Simulation summary

compound; symmetry; case; observed; functional; volume [Å³/atom]
Y2InGa3N6; P31m, No. 157; -; -; PET-OMat-S (machine-learned potential); 14.7
SrTiO3; P3m1, No. 156; -; SrTiO3 (Pm-3m): volume = 11.91 Å³/atom (diffraction); DFT (PBE); 12.8
NaLiTa2O6; R3, No. 146; -0.75% uniaxial strain along [0001]; -; DFT (PBE); 11.6
BaMnSb2; I4/mmm, No. 139; -1.2% biaxial strain in the (100) plane; unstrained BaMnSb2 (I4/mmm): volume = 31.22 Å³/atom (diffraction); CHGNet 0.3.0 (machine-learned potential); 30.3